Pt2Mo (Immm, no. 71) (-0.5% uniaxial strain along [100]) was studied in DFT (PBEsol), where its volume per atom equals 14.8 A^3/atom. When unstrained Pt2Mo (Immm) is measured, the volume is 14.77 Å³/atom (diffraction).
Within r²SCAN+SOC, VTa5N6 (P-6, no. 174) is found to have a formation energy from the elements of -1.30 eV per atom.
Within HSE06 hybrid DFT, NaTlZnS2 (C2/m) is found to have a theoretical band gap E_g of 2.04 eV.
Sc3CPb (Pm-3m, no. 221) (on the lattice of Sc3BPb) was studied in r²SCAN+rVV10, where its near-Fermi-level density of states (DOS, window half-width ≈ 0.2 eV) equals 0.530 states/eV per atom.
Within HSE06 hybrid DFT, Mn3MoGe2C2 (P3m1, no. 156) (remark: doubtful: the cell isn't fully relaxed) is found to have a theoretical band gap E_g of 0.00 eV.
RuCrNb2 (Fm-3m, no. 225) was studied in r2SCAN meta-GGA, where its length of lattice vector a equals 6.248 Å, its crystallographic density D_x equals 9.229 g/cm³ and its mean NN distance equals 2.705 Å.
Within DFT (PBEsol), PtCs2Cl2Br2 (Pmm2, no. 25) (-1% biaxial strain in the (001) plane) is found to have a softest optical mode frequency at q = 0 (negative if unstable) of 50.57 cm⁻¹, a direction-averaged optical dielectric constant of 2.902 and a long-wavelength index of refraction (isotropic average) of 1.704.
Within DFT (PBEsol), NiRuMo2 (I4/mmm, no. 139) is found to have a volume per atom of 13.5 A^3/atom.
Within DFT (PBEsol), Ta2VCo3 (R-3m) is found to have a near-Fermi-level density of states (DOS, window half-width ≈ 0.4 eV) of 1.083 states/eV per atom, a G_Hill of 127.6 GPa, a Young's modulus (Voigt–Reuss–Hill average) of 329.1 GPa, an elastic stiffness c11 of 456.8 GPa, an elastic stiffness c12 of 138.5 GPa and an elastic stiffness c13 of 175.9 GPa.
CrAu2O2 (P-3m1, no. 164) (-1% biaxial strain in the (0001) plane) was studied in MS-PBEl, where its spin polarisation near the Fermi level equals 85.80 % and its highest spin moment of any atom equals 2.657 Bohr magnetons.
CdNb2Cl6 (C2/m, no. 12) was studied in r²SCAN+D3(BJ), where its length of lattice vector a equals 14.02 Å, its lattice parameter b equals 3.394 Å, its length of lattice vector c equals 8.554 Å, its crystallographic density D_x equals 4.360 g/cm³, its mean NN distance equals 2.536 Å and its β (conventional cell) equals 107.0 deg.
ScPd5As (P4/mmm) was studied in DFT (PBEsol), where its volume per atom equals 15.7 A^3/atom.